Compound; Symmetry; Method; Result; lab value
B3LiN6Sr4; Im-3m; the RPA on formation and cohesion (on r2SCAN's orbitals); "RPA cohesive energy 5.01 eV atom⁻¹; random-phase-approximation (RPA) formation energy -1.22 eV atom⁻¹"; -
CdO4Sc2; Fd-3m; r2SCAN; "shear elastic modulus 59 GPa; elastic modulus (E) 158 GPa"; -
CaFeO(AsO4); P-1; r2SCAN+U; magnetization M 0.00 μB per atom; -
BaF5La; C2/c; r2SCAN+rVV10; magnetization M 0.00 μB per atom; -
Al2BeN4Si; I-42m; diffusion Monte Carlo on cohesion (with LDA's fixed nodes); DMC cohesive energy 5.795 eV atom⁻¹; -
Pt2Si2Sm(101) surface; P4/nmm; r2SCAN; workfunction 3.27 eV; -
Al4C7Hf4; P-3m1; r2SCAN; compression modulus 211 GPa; -
MnWO4; P2/c; r2SCAN+U+rVV10; mean atomic volume 11.5 Å3/atom; volume = 11.58 Å³/atom (diffraction)